DFT results

Q: What does HSE06 hybrid DFT give for 6H-ZnS?
A: The computed widest gap near the Fermi level is 3.426 eV and the computed gap between filled and empty levels is 3.426 eV.
In the lab, it shows a band gap of 3.84 eV (6H).

Task: estimate the OFR2 result for Fe substituting for Ni in 2H-BaNiO3 (space group P63/mmc) (1 in 6).
Answer: computed widest gap near the Fermi level 0.864 eV and computed gap between filled and empty levels 0.000 eV

Task: estimate the evGW0@r2SCAN result for Se replacing Te (next to 3 Pb and 3 Sn) in Pb3SnTe4 (space group R-3m) (1 out of 16) (remark: doubtful: the cells may differ in a second way, such as a distortion that only some of them made, so their differences needn't come from the stated change).
Answer: computed widest gap near the Fermi level 0.696 eV and computed gap between filled and empty levels 0.696 eV

Q: What does HSE06 hybrid DFT give for AlB4N5 (space group I-4)?
A: The computed widest gap near the Fermi level is 5.305 eV and the computed gap between filled and empty levels is 5.305 eV.

Q: What does r2SCAN meta-GGA give for a neutral N monovacancy (site 4 of 6) in BaWN3 (space group P1) (simulation box of 30 atoms)?
A: The computed widest gap near the Fermi level is 0.986 eV and the computed gap between filled and empty levels is 0.000 eV.

Q: What does mBEEF give for ordered Ba0.5Sr0.5Te (space group R3m)?
A: The computed widest gap near the Fermi level is 2.397 eV and the computed gap between filled and empty levels is 2.397 eV.

Task: estimate the M05 result for a neutral P monovacancy (site 2 of 5) in In7GaP5As3 (space group P3m1) (simulation box of 48 atoms) (remark: doubtful).
Answer: computed widest gap near the Fermi level 0.457 eV and net spin moment of the cell 1 μB

Q: What does HSE06 hybrid DFT give for As replacing Ge in thortveitite-type Sc2Ge2O7 (space group C2/m) (1 out of 8)?
A: The computed widest gap near the Fermi level is 3.336 eV, the computed gap between filled and empty levels is 1.588 eV, the net spin moment of the cell is 1 μB and the largest spin moment on one atom is 0.217 μB.

Q: What does r2SCAN meta-GGA give for a neutral O monovacancy (site 2 of 5) in CrPO5 (space group Cc) (simulation box of 28 atoms)?
A: The computed widest gap near the Fermi level is 0.449 eV and the computed gap between filled and empty levels is 0.301 eV.

Task: estimate the HSE06 hybrid DFT result for a neutral Li self-interstitial in Li2MgTiO4 (space group I-4m2) (simulation box of 40 atoms).
Answer: computed widest gap near the Fermi level 3.304 eV and computed gap between filled and empty levels 0.000 eV

Task: estimate the r2SCAN+rVV10 result for a neutral Mo vacancy (site 1 of 4) in Mo2S3Se (space group R3m) (36-atom cell).
Answer: computed widest gap near the Fermi level 0.573 eV and computed gap between filled and empty levels 0.573 eV
Experimentally, Mo2S3Se (alloy, P63/mmc) has an optical gap of 1.79 eV (1 layer, photoluminescence).

Q: What does HSE06 hybrid DFT give for a neutral N monovacancy (site 4 of 6) in Ti2N2O (space group P1) (simulation box of 30 atoms)?
A: The computed widest gap near the Fermi level is 1.774 eV and the computed gap between filled and empty levels is 0.000 eV.

Task: estimate the DFT-LDA result for Ge substituting for Nb in KNbO3 (space group Amm2) (1 in 8) (remark: doubtful: the moment doesn't fit the electron count, so bands are partly filled on this k-mesh).
Answer: computed widest gap near the Fermi level 1.819 eV and computed gap between filled and empty levels 0.000 eV

Task: estimate the r2SCAN meta-GGA result for Ba replacing La in La3Cu3Sb4 (space group I-43d) (1 out of 12).
Answer: computed widest gap near the Fermi level 0.359 eV and computed gap between filled and empty levels 0.000 eV

Task: estimate the r2SCAN meta-GGA result for Cu replacing Mg in ordered Mg0.5Hg0.5O (space group R-3m) (1 out of 13).
Answer: computed widest gap near the Fermi level 1.110 eV and computed gap between filled and empty levels 0.000 eV

Task: estimate the HISS result for a neutral Se vacancy (site 2 of 2) in MgCd4S3Se2 (space group P1) (30-atom cell).
Answer: computed widest gap near the Fermi level 2.337 eV and computed gap between filled and empty levels 2.337 eV

Q: What does GGA-PBEsol give for I replacing Te in LuAgTe2 (space group P-3m1) (1 out of 18)?
A: The computed widest gap near the Fermi level is 0.455 eV and the computed gap between filled and empty levels is 0.000 eV.

Task: estimate the HSE06 hybrid DFT result for MgP4 (space group P-1).
Answer: computed widest gap near the Fermi level 1.188 eV and computed gap between filled and empty levels 1.188 eV

Q: What does DD-RSH-CAM give for Cs2ZrO3 (space group Cmcm)?
A: The computed widest gap near the Fermi level is 7.162 eV and the computed gap between filled and empty levels is 7.162 eV.

Q: What does GW (G₀W₀@HSE06) give for wurtz-stannite Cu2ZnSiS4?
A: The computed widest gap near the Fermi level is 2.722 eV and the computed gap between filled and empty levels is 2.722 eV.
In the lab, it shows a band gap of 3.04 eV (orthorhombic, wurtzite-derived).

Q: What does Hartree-Fock give for In replacing Ga (site 3 of 4) in Ga6PSb5 (space group Pmm2) (1 out of 24)?
A: The computed widest gap near the Fermi level is 5.620 eV and the computed gap between filled and empty levels is 5.620 eV.

Task: estimate the DFT-LDA result for a neutral In-on-Na antisite (site 3 of 3) in Na3InCl6 (space group R3) (simulation box of 30 atoms).
Answer: computed widest gap near the Fermi level 2.205 eV and computed gap between filled and empty levels 2.205 eV

Task: estimate the TASK result for Mg3Zn3S4Se2 (space group P3m1).
Answer: computed widest gap near the Fermi level 3.729 eV and computed gap between filled and empty levels 3.729 eV

Task: estimate the HSE06 hybrid DFT result for a neutral Sn-on-Si antisite (next to 2 Ge, 1 Si and 1 Sn) in Sn5Ge3Si6 (space group P1) (simulation box of 28 atoms).
Answer: computed widest gap near the Fermi level 0.665 eV and computed gap between filled and empty levels 0.665 eV

Q: What does DSH give for In replacing Ga in BaGa2B2O7 (space group Cmcm) (1 out of 4)?
A: The computed widest gap near the Fermi level is 7.546 eV and the computed gap between filled and empty levels is 7.546 eV.

Q: What does HSE06 hybrid DFT give for PtAgO2 (space group C2/m)?
A: The computed widest gap near the Fermi level is 1.252 eV and the computed gap between filled and empty levels is 1.252 eV.

Task: estimate the r2SCAN-L result for As substituting for S in AuGaS2 (space group R-3m) (1 in 14).
Answer: computed widest gap near the Fermi level 0.715 eV and computed gap between filled and empty levels 0.000 eV

Q: What does SCAN0 give for sulphotsumoite (Bi3Te2S) (remark: doubtful)?
A: The computed widest gap near the Fermi level is 0.315 eV and the computed gap between filled and empty levels is 0.315 eV.

Q: What does GGA-PBEsol give for Fr2CdTe2 (space group Ibam)?
A: The computed widest gap near the Fermi level is 1.609 eV and the computed gap between filled and empty levels is 1.609 eV.

Task: estimate the GGA-PBEsol result for F substituting for O (next to 2 Li and 1 Ta) in LiTaO3 (space group Cmcm) (1 in 18).
Answer: computed widest gap near the Fermi level 3.225 eV and computed gap between filled and empty levels 0.287 eV
As measured, undoped LiTaO3 (R3c) has a band gap of 4.7 eV.

Task: estimate the HSE06 hybrid DFT result for N replacing O (5-fold site) in α-Na2UO4 (dopant: N, 6.25%) (remark: doubtful).
Answer: computed widest gap near the Fermi level 1.916 eV

Task: estimate the r2SCAN+rVV10 result for F replacing O (next to 4 Mg and 2 Ni) in MgNiO2 (space group Pmmm) (1 out of 24).
Answer: computed widest gap near the Fermi level 2.320 eV and computed gap between filled and empty levels 0.000 eV